Simulation summary

1. Cd3Mn2SeTe4 (I-4m2): CAM-B3LYP (remark: not the ground state) net spin moment 1.00 μ_B/atom
2. Gd3ScO (Pm-3m): rMS-RPBEl (remark: not the ground state) net spin moment 4.44 μ_B/atom
3. TiPd3Zn2 (P4/mmm): optB86b-vdW net spin moment 0.05 μ_B/atom
4. LaEr2In (P4/mmm): DFT (PBEsol) net spin moment 1.24 μ_B/atom
5. CaRuO4F (C2/m): hybrid DFT (HSE06) net spin moment 0.14 μ_B/atom
6. MnCo5As (P4/mmm): DFT (r2SCAN) (remark: doubtful: it relaxed to a cell whose proportions differ from the given one's by over 8%) net spin moment 1.68 μ_B/atom
7. NiVF6 (R-3), on the lattice of NiWF6: DFT (PBEsol) net spin moment 0.36 μ_B/atom
8. Co2AgAl (P3m1), +2% uniaxial strain along [1-100], other dimensions held: DFT (r2SCAN) net spin moment 0.92 μ_B/atom
9. Sr2Fe2OSe2F2 (I4/mmm), at 4 GPa: DFT (LDA) net spin moment 0.87 μ_B/atom
10. Cd2MnI6 (P-31m): optPBE-vdW net spin moment 0.56 μ_B/atom
11. Sc5Co4Pt (P4/mmm): r2SCAN+rVV10 net spin moment 0.13 μ_B/atom
12. D022 VPt3, uniaxial [110] strain of +1.5%, laterally clamped: hybrid DFT (HSE06) net spin moment 0.31 μ_B/atom; vs experimental value: unstrained VPt3 (I4/mmm): saturation moment per atom = 0.025 μB (4.2 K, high-field magnetization to 150 kOe)
13. Heusler TaCo2Al, (001)-plane biaxial strain: -2.25%: TASK net spin moment 0.50 μ_B/atom; vs experimental value: unstrained TaCo2Al (L2_1, Fm-3m): saturation moment per atom = 0.375 μB
14. K2NiF4-type Sr2MnO4, (100)-plane biaxial strain: +1.2%: hybrid DFT (HSE06) (remark: not the ground state) net spin moment 0.43 μ_B/atom
15. Sr2RuInO6 (Fm-3m): WC (remark: not the ground state) net spin moment 0.30 μ_B/atom
16. MgMnPt2 (Pmmm), at 4.5 GPa: rSCAN net spin moment 0.00 μ_B/atom